DFT results

zircon-type ScPO4 (I41/amd) | r²SCAN | calculated bandgap 5.19 eV; vs experiment: optical gap = 7.5 eV (powder, exciton peak in VUV luminescence excitation spectrum)
Magnéli phase V6O11 | r2SCAN+U+rVV10 | V/N 10.0 Å3/atom; vs experiment: volume = 10.00 Å³/atom (diffraction)